DFT results

## SiP (space group C2/m)
r²SCAN+D3(BJ) results
remark: without LO-TO splitting
highest-frequency Γ mode without LO–TO splitting: 556 cm-1
lab value: SiP (Cmc21): highest zone-centre phonon = 554 cm⁻¹ (polarised Raman)

## Sc<sub>2</sub>RuGa (space group P4/mmm), pressure: 1.5 GPa
AM05 results
remark: without LO-TO splitting
highest-frequency Γ mode without LO–TO splitting: 310 cm-1

## LiIn<sub>2</sub>BiS<sub>2</sub> (space group I-4m2)
PET-OMat-S (machine-learned potential) results
remark: without LO-TO splitting
highest-frequency Γ mode without LO–TO splitting: 333 cm-1

## ZrSnO4 (space group Cmmm), at 4 GPa
HSE06 results
remark: without LO-TO splitting
highest-frequency Γ mode without LO–TO splitting: 797 cm-1

## AgMn2InTe4 (space group I-42m), -0.75% biaxial strain in the (001) plane
r²SCAN results
remark: without LO-TO splitting
highest-frequency Γ mode without LO–TO splitting: 188 cm-1

## trigonal BaSi2 (space group P-3m1), +1.2% uniaxial strain along [0001]
r²SCAN results
remark: without LO-TO splitting
highest-frequency Γ mode without LO–TO splitting: 402 cm-1
lab value: BaSi2 (orthorhombic, Pnma): highest zone-centre phonon = 486 cm⁻¹ (film, Raman microscopy)

## Y3Ru2In (space group P4/mmm)
PET-OMat-S (machine-learned potential) results
remark: without LO-TO splitting
highest-frequency Γ mode without LO–TO splitting: 203 cm-1

## Sr<sub>2</sub>PdH<sub>4</sub> (space group I4/mmm), cell parameters taken from Ca<sub>2</sub>PdH<sub>4</sub>
PBEsol results
remark: without LO-TO splitting
highest-frequency Γ mode without LO–TO splitting: 1775 cm-1

## Zn<sub>2</sub>Al (space group I4/mmm)
SevenNet-0 (machine-learned potential) results
remark: doubtful: it relaxed to a cell whose proportions differ from the given one's by over 8%; without LO-TO splitting
highest-frequency Γ mode without LO–TO splitting: 214 cm-1

## CoPt<sub>3</sub>Al<sub>4</sub> (space group R3), pressure: 1.5 GPa
EAM (force field) results
remark: without LO-TO splitting
highest-frequency Γ mode without LO–TO splitting: 328 cm-1

## Ba<sub>3</sub>MgO (space group Pm-3m)
SOGGA results
remark: without LO-TO splitting
highest-frequency Γ mode without LO–TO splitting: 144 cm-1

## GeSiC<sub>2</sub> (space group P-4m2), biaxial ε<sub>∥</sub> = +1.2%, (001) plane
PBEsol results
remark: without LO-TO splitting
highest-frequency Γ mode without LO–TO splitting: 759 cm-1

## Ta2InC (space group R3m)
PBEsol results
remark: without LO-TO splitting
highest-frequency Γ mode without LO–TO splitting: 672 cm-1

## Cs<sub>2</sub>HgClBr<sub>3</sub> (space group Immm)
LDA results
remark: without LO-TO splitting
highest-frequency Γ mode without LO–TO splitting: 221 cm-1

## MgZr<sub>2</sub>Rh (space group P4mm)
PBEsol results
remark: without LO-TO splitting
highest-frequency Γ mode without LO–TO splitting: 284 cm-1

## Au<sub>5</sub>Cu (space group P4/mmm)
EAM (force field) results
remark: without LO-TO splitting
highest-frequency Γ mode without LO–TO splitting: 178 cm-1

## Ni2AgSb (space group Fm-3m)
BEEF-vdW results
remark: without LO-TO splitting
highest-frequency Γ mode without LO–TO splitting: 179 cm-1

## CdO (space group Fm-3m), biaxial ε<sub>∥</sub> = +2.4%, (001) plane
BLYP results
remark: without LO-TO splitting
highest-frequency Γ mode without LO–TO splitting: 285 cm-1
lab value: unstrained CdO (rocksalt, Fm-3m): highest zone-centre phonon = 262 cm⁻¹ (infrared measurements)

## B<sub>3</sub>PAsSb (space group P3m1), -2.25% equibiaxial strain in (0001), other strain components zero
r²SCAN results
remark: without LO-TO splitting
highest-frequency Γ mode without LO–TO splitting: 811 cm-1

## Pt2Ni2CuRu3 (space group Fmmm), +2% biaxial strain in the (001) plane
r²SCAN results
remark: without LO-TO splitting
highest-frequency Γ mode without LO–TO splitting: 252 cm-1

## Ba2Ag2S2Se (space group C2/m)
HSE06 results
remark: without LO-TO splitting
highest-frequency Γ mode without LO–TO splitting: 234 cm-1

## ZrTiFeAl<sub>3</sub> (space group R3m)
r²SCAN results
remark: doubtful; without LO-TO splitting
highest-frequency Γ mode without LO–TO splitting: 509 cm-1

## MgLa<sub>2</sub>GaN (space group P4/mmm)
SevenNet-l3i5 (machine-learned potential) results
remark: without LO-TO splitting
highest-frequency Γ mode without LO–TO splitting: 401 cm-1

## SnSiC (space group P-3m1), uniaxial [1-100] strain of -1.5%
r²SCAN results
remark: without LO-TO splitting
highest-frequency Γ mode without LO–TO splitting: 802 cm-1